DFT results

Within PBEsol, ScCuS2 [P3m1] is found to have a volume of 18 Å³/atom. In experiments on it, the volume is 18.40 Å³/atom (diffraction).

Within PBEsol, tetragonal HfTiC2 [I41/amd] (lattice fixed to that of TiTaC2) is found to have a mean distance to the nearest neighbour of 2.155 Å and a mean distance from the Hf site to its 6 nearest neighbours of 2.201 Å.

Within PBEsol, zinc-blende InN is found to have a bulk modulus of 135 GPa. Experimentally, InN (wurtzite, P63mc) has a bulk modulus of 140 GPa (300 K, adiabatic, derived from measured elastic constants).

rock-salt LaS [Fm-3m] (at 0.5 GPa) was studied in PBE+D3, where its density of states within about 0.2 eV of the Fermi level equals 0.554 states/eV per atom, its mean Fermi velocity equals 7.141 10⁵ m/s, its Drude plasma energy (mean over directions) equals 5.840 eV and its resistivity times mean free path, ρλ (mean over directions) equals 11.01 10⁻¹⁶ Ω m².

Ta2CuAl [P4/mmm] was studied in r2SCAN, where its elastic constant C13 equals 130.5 GPa, its elastic constant C33 equals 242.5 GPa, its elastic constant C44 equals 123.0 GPa, its Drude plasma energy (mean over directions) equals 4.911 eV, its Drude plasma energy (in the basal plane) equals 5.571 eV and its resistivity times mean free path, ρλ (mean over directions) equals 10.69 10⁻¹⁶ Ω m².

Within GLLB-SC, cubic CaF2 is found to have a hole mass (harmonic mean over directions) of 2.502 m_e.

Within PBEsol, trigonal ZnSiN2 [P3m1] ((10-10) biaxial strain, ε = -1%) is found to have a lattice constant c of 5.154 Å, a density of 4.902 g/cm³, a mean distance to the nearest neighbour of 1.771 Å, a shortest distance from N to its first shell of neighbours of 1.648 Å, a longest distance from N to its first shell of neighbours of 2.055 Å and a strain normal to the (10-10) plane of 0.714 %.

Within BLYP, hexagonal PtZn [P-6m2] (lattice fixed to that of LiPt) is found to have a density of states within about 0.2 eV of the Fermi level of 0.520 states/eV per atom, a mean Fermi velocity of 6.867 10⁵ m/s, a Drude plasma energy (mean over directions) of 7.612 eV, a Drude plasma energy (in the basal plane) of 6.971 eV, a Drude plasma energy (along c) of 8.756 eV and a resistivity times mean free path, ρλ (mean over directions) of 7.583 10⁻¹⁶ Ω m².

Within HSEsol, trigonal AlScYN3 [P3m1] is found to have a calculated band gap of 1.3 eV.

PbFCl-type CaFCl was studied in AM05, where its calculated band gap equals 5.6 eV.

rhombohedral NaO3Br [R3m] was studied in SevenNet-0 (machine-learned potential), where its formation energy equals -0.6 eV/atom. As measured, NaO3Br (P213) has a formation enthalpy of -334 kJ/mol (298 K).

Within MACE-MPA-0 (machine-learned potential), TiVSi2 [P4/mmm] is found to have a lowest optical phonon at the zone centre (negative if imaginary) of 26.12 cm⁻¹.

Within GW (G0W0@PBE), 3C-SiC [F-43m] (uniaxial strain ε = -2% along [110]) is found to have a calculated band gap of 2.0 eV. In experiments on unstrained SiC (3C, F-43m), the band gap is 2.4 eV (300 K).

Within HSE06@PBE, alpha-BeSO4 (+2% equibiaxial strain in (001), other strain components zero) is found to have a calculated smallest direct gap of 9.011 eV.

zircon-type ScAsO4 [I41/amd] was studied in PBEsol, where its bulk modulus equals 156 GPa.

hexagonal AuBaAs [P63/mmc] was studied in LDA, where its volume equals 26 Å³/atom.